Calculated properties

A15 Nb3Os in Pm-3n was studied in r2SCAN meta-GGA, where its net magnetization equals 0.00 Bohr magnetons per atom.
ordered Hf0.5Zr0.5Tc2 in F-43m was studied in DFT (PBEsol), where its net magnetization equals 0.00 Bohr magnetons per atom.
Within r2SCAN meta-GGA, Li4Ge5O12 in C2/c is found to have a calculated density of 4.79 g cm⁻³, a formation energy with respect to competing phases of 5 meV atom⁻¹ and a crystal binding energy relative to isolated atoms of 4.84 eV per atom.
PbHB2O4F in P1 was studied in r2SCAN, static, by perturbation theory, where its static Kurtz–Perry effective NLO coefficient d_KP equals 3.10 pm/V and its max. static d_eff (all polarizations parallel) equals 6.13 pm/V.
delafossite silver indium oxide was studied in an independent-particle absorption spectrum (r2SCAN+rVV10, shifted to HSE06's gap), where its Δn(589 nm) equals 0.112, its real refractive index (589 nm) equals 2.24 and its calculated energy of the absorption threshold above the fundamental gap equals 1.94 eV.
Within HSE06 hybrid DFT, cesium zinc arsenide (CsZnAs) in Cmce is found to have a calculated minimum direct band gap of 1.49 eV.
IrBrCl2 in C2/m was studied in r2SCAN+rVV10 (remark: without LO-TO splitting), where its highest optical phonon frequency at Γ equals 325 cm⁻¹.
strontium palladium nitride (SrPdN) in P42/mmc was studied in DFT (PBE), where its net magnetization equals 0.00 Bohr magnetons per atom.
KZn(SO4)Cl in P21 was studied in r2SCAN meta-GGA, where its mean atomic volume equals 17.6 Å3/atom.
Within r2SCAN meta-GGA, lithium thallium antimonide (Li6TlSb) in R-3m is found to have a net magnetization of 0.00 Bohr magnetons per atom.
Within HSE06, on the structure from r2SCAN, K2TiOF4 in P4/mmm is found to have an ion-clamped dielectric constant from the HSE06 hybrid functional of 2.37.
Within HSE06 with spin-orbit coupling, potassium copper arsenide (KCu2As) in P4/nmm is found to have a calculated bandgap energy of 1.12 eV.
Within HSE06 hybrid DFT, SiO2 in I4/mcm is found to have a calculated bandgap energy of 6.85 eV. In experiments on SiO2 (amorphous, fused silica), the band gap is 8.9 eV.
Within r2SCAN meta-GGA, RbBa4B3N6 in Im-3m is found to have a calculated bandgap energy of 2.37 eV.
CrSbS3 in Pnma was studied in r2SCAN meta-GGA, where its calculated density equals 4.29 g cm⁻³, its formation energy with respect to competing phases equals -19 meV atom⁻¹ and its crystal binding energy relative to isolated atoms equals 3.66 eV per atom.
Within r2SCAN+D4, Hg(SCN)2 (mercury dithiocyanate) in C2/m is found to have a lowest Γ-point optical vibrational wavenumber of 30 cm⁻¹ and a maximum phonon frequency ω_max at Γ (with NAC) of 2170 cm⁻¹.
barium iridium silicide (BaIrSi) in P213 was studied in PBEsol with the coupling to phonons, where its linear specific heat coefficient equals 11.67 mJ/(mol K²).
Within r2SCAN meta-GGA, NaHS (sodium sulfhydrate) in P21/m is found to have a mean atomic volume of 17.0 Å3/atom.
Y3Ir in Pnma was studied in PBEsol, Reuss's bound at 300 K, where its PBEsol Reuss bulk modulus K_R at 300 K equals 62.6 GPa.
Within DD-r2SCANH with spin-orbit coupling, CsAu(IO3)4 in C2 is found to have a calculated bandgap energy of 4.46 eV. Experimentally, it has a band gap of 2.6 eV.
Within HSE06 hybrid DFT, thallium tantalum sulfide (Tl3TaS4) in I-43m is found to have a calculated bandgap energy of 3.23 eV. Experimentally, Tl3TaS4 (I-43m) has an optical gap of 2.6 eV (optical transmittance edge).
ordered CsSn0.5Ge0.5I3 in Cm was studied in r2SCAN with spin-orbit coupling, where its r2SCAN spin splitting at the valence band maximum equals 7 meV, its Rashba parameter at the VBM (r2SCAN) equals 0.89 eV Å, its fraction of the valence-band-edge spin texture along a single axis (r2SCAN) equals 68 %, its r2SCAN overall share of valence-band-edge spins along a single axis equals 67 % and its spin splitting at the bottom of the conduction band with the r2SCAN meta-GGA equals 64 meV.
Within DFT (PBE), KTe3 in Cmcm (wavelength: 633, thickness: 10) is found to have a b* value of 0.00, a CIELAB chroma C*_ab of 0.00, a solar absorptance α_s (flat surface) of 31 %, a luminous transmittance in daylight (10 nm film) of 77 %, an energy width of the hyperbolic regime of 3.29 eV and a reflectance difference between polarizations at 633 nm of 84 points.
BiGeNbO6 in P312 was studied in r2SCAN+rVV10, where its net magnetization equals 0.00 Bohr magnetons per atom.
the Nb-Re compound NbRe2 in P-3m1 was studied in r2SCAN meta-GGA, where its calculated density equals 16.42 g cm⁻³, its crystal binding energy relative to isolated atoms equals 7.25 eV per atom and its DOS at the Fermi level equals 0.73 per eV per atom.
Within r2SCAN meta-GGA, Sr2CuO3 (distrontium copper trioxide) in Immm is found to have a net magnetization of 0.00 Bohr magnetons per atom.
magnesium bismuth bromide (Mg2BiBr) in R-3m was studied in r2SCAN meta-GGA, where its calculated density equals 4.84 g cm⁻³, its formation energy with respect to competing phases equals 124 meV atom⁻¹ and its crystal binding energy relative to isolated atoms equals 2.48 eV per atom.
Zn2(NH2)F3 in Pc was studied in r2SCAN meta-GGA, where its electronic part of the relative permittivity (ε_el) equals 2.56.
Zr3N2 in Fddd was studied in r2SCAN meta-GGA, where its ΔH_f equals -1.60 eV per atom.
Within r2SCAN+rVV10, Li4Br3Cl in R-3m is found to have a calculated density of 3.28 g cm⁻³, a formation energy with respect to competing phases of 8 meV atom⁻¹ and a crystal binding energy relative to isolated atoms of 3.36 eV per atom.
gamma''-NbNi3 in I4/mmm was studied in r2SCAN meta-GGA, where its ΔH_f equals -0.27 eV per atom. Measurements on NbNi3 (Pmmn) find a formation enthalpy of -130 kJ/mol (give or take 0.049, by calorimetry).
Within an independent-particle absorption spectrum (r2SCAN, shifted to HSE06's gap), MgBeSi2C3 in P63/mmc (gap: HSE06, wavelength: 589, thickness: 500) is found to have a calculated energy of the absorption threshold above the fundamental gap of 1.40 eV, a real refractive index (589 nm) of 2.73 and a Δn(589 nm) of 0.416.